At the r²SCAN level, CuSbF6 (Fm-3m) shows a V/N of 16 A^3/atom. According to GGA-PBEsol, tetragonal Sb₂O₉S₂ (P4₁2₁2, tetragonal) has a V/N of 15 A^3/atom. Experimentally, it has a volume of 14.23 Å³/atom (diffraction). According to r²SCAN, tetragonal GaAg₂BSe₄ (I4̄, tetragonal) has a V/N of 22 A^3/atom. According to r²SCAN, cubic Ta-W-Re compound Ta₂WRe (Fm3̄m, cubic) has a V/N of 16 A^3/atom. According to r²SCAN, rhombohedral strontium nickel platinum oxide Sr₃NiPtO₆ (R3̄c, rhombohedral) has a V/N of 13 A^3/atom. According to r²SCAN, Y3GaO6 (Ia-3) has a V/N of 14 A^3/atom. At the r²SCAN+rVV10 level, triclinic lithium cadmium borate (P1̄, triclinic) shows a V/N of 11 A^3/atom. Measurements on it find a volume of 10.99 Å³/atom (diffraction). At the r²SCAN level, trigonal Rh-In compound Rh₂In₃ (P3̄m1, trigonal) shows a V/N of 19 A^3/atom. At the HSE level, KGa2PS6 (P1) shows a V/N of 24 A^3/atom. At the r²SCAN level, monoclinic gallium aluminum oxide Ga₂Al₄O₉ (C2/m, monoclinic) shows a V/N of 10 A^3/atom. At the r²SCANh level, triclinic zinc zirconium titanium nitride Zn₈ZrTi₇N₁₆ (P1, triclinic) shows a V/N of 12 A^3/atom. According to PBE0, Zr7W(P2O7)8 (P-1) has a V/N of 15 A^3/atom. According to r²SCAN, monoclinic barium pentatitanate (P2₁/c, monoclinic) has a V/N of 12 A^3/atom. In experiments on BaTi5O11 (P21/c), the volume is 11.77 Å³/atom (diffraction). At the r²SCAN level, tetragonal barium copper silicide BaCu₉Si₄ (I4/mcm, tetragonal) shows a V/N of 14 A^3/atom. Measurements on it find a volume of 14.08 Å³/atom (diffraction). At the r²SCAN+rVV10 level, orthorhombic palladium sulfide Pd₂S₃ (Pmmn, orthorhombic) shows a V/N of 21 A^3/atom. According to r²SCAN, Y3HfN4 (Cmmm) has a V/N of 14 A^3/atom. At the r²SCAN level, Ba6Ga2O8(O2) (I4/m) shows a V/N of 18 A^3/atom. At the r²SCAN level, tetragonal Cu-Al compound Cu₃Al (P4/nmm, tetragonal) shows a V/N of 12 A^3/atom. At the LDA level, orthorhombic zirconium indium nitride Zr₃InN (Cmcm, orthorhombic) shows a V/N of 18 A^3/atom. According to r²SCAN, tetragonal titanium niobium chromium antimonide Ti₈Nb₂CrSb₅ (I422, tetragonal) has a V/N of 18 A^3/atom. At the GGA-PBEsol level, tetragonal La-Cu compound LaCu₄ (I4̄m2, tetragonal) shows a V/N of 16 A^3/atom. Experimentally, it has a volume of 16.92 Å³/atom (diffraction). According to vdW-DF-cx, monoclinic niobium palladium telluride NbPd₂Te₃ (P2₁/m, monoclinic) has a V/N of 24 A^3/atom. At the r²SCAN level, monoclinic CrFe₈Cu₁₆Si₇Se₃₂ (C2, monoclinic) shows a V/N of 21 A^3/atom. At the r²SCAN+rVV10 level, orthorhombic La-Cu-Bi compound LaCu₂Bi₂ (Cmcm, orthorhombic) (ISPIN = 1) shows a V/N of 23 A^3/atom. At the r²SCAN level, orthorhombic Sr-Cu-Al compound SrCu₃Al₅ (Cmcm, orthorhombic) shows a V/N of 18 A^3/atom. According to r²SCAN+rVV10, monoclinic scandium antimonide Sc₅Sb₂ (C2/c, monoclinic) has a V/N of 24 A^3/atom. According to r²SCAN, tetragonal copper selenophosphate (I4̄2m, tetragonal) has a V/N of 20 A^3/atom. Experimentally, Cu3PSe4 (Pmn21) has a volume of 20.45 Å³/atom (diffraction). According to r²SCAN, BaSr3Bi2O (I4mm) has a V/N of 33 A^3/atom. According to r²SCAN+rVV10, B-site ordered inverse spinel nickel ferrite (P4₁22, tetragonal) has a V/N of 10 A^3/atom. At the r²SCAN level, VSi (Fm-3m) (no spin) shows a V/N of 14 A^3/atom. According to r²SCAN, Cs8Mg3Sn(SeO4)8·24H2O (P-1) has a V/N of 13 A^3/atom. According to HSE, BaBi2O6 (P-31m) has a V/N of 17 A^3/atom.